## SnC3Si20 (P3m1)
GFN1-xTB (tight binding) results
volume per atom: 19 Å³/atom

## PbGeCTe (R3m)
DFT (LDA) results
volume per atom: 21 Å³/atom

## CsScW2O8 (P-3m1)
DFT-PBE results
volume per atom: 21 Å³/atom

## MgZnO2 (P3m1)
DFT (LDA) results
volume per atom: 12 Å³/atom

## β-quartz silica
MACE-MPA-0 (machine-learned potential) results
volume per atom: 14 Å³/atom
lab value: volume = 13.23 Å³/atom (diffraction)

## Ga3AsSb2 (Imm2)
DFT (r2SCAN) results
volume per atom: 27 Å³/atom

## Fe4SiGeO8 (F-43m)
CHGNet 0.3.0 (machine-learned potential) results
volume per atom: 11 Å³/atom

## Cs2Pb2Cl3IBr2 (Pmm2)
MACE-MPA-0 (machine-learned potential) results
volume per atom: 42 Å³/atom

## TlAlPAs (Pm)
DFT-PBE results
volume per atom: 26 Å³/atom

## InGaS3 (R32)
DFT-PBEsol results
volume per atom: 20 Å³/atom

## Zn2SSe (R3m)
CHGNet 0.3.0 (machine-learned potential) results
volume per atom: 22 Å³/atom

## copper chromium disulfide (R3m)
MACE-MPA-0 (machine-learned potential) results
volume per atom: 17 Å³/atom
lab value: volume = 16.35 Å³/atom (diffraction)

## V2W3 (C2/m)
PET-OMat-S (machine-learned potential) results
volume per atom: 15 Å³/atom

## La2CCl (R-3m)
DFT-PBEsol results
volume per atom: 23 Å³/atom
lab value: volume = 23.54 Å³/atom (diffraction)

## Sc2SeTe2 (R-3m)
DFT (LDA) results
volume per atom: 25 Å³/atom

## Ba2TiMnSb4 (I-4m2)
DFT-PBE results
remark: doubtful
volume per atom: 31 Å³/atom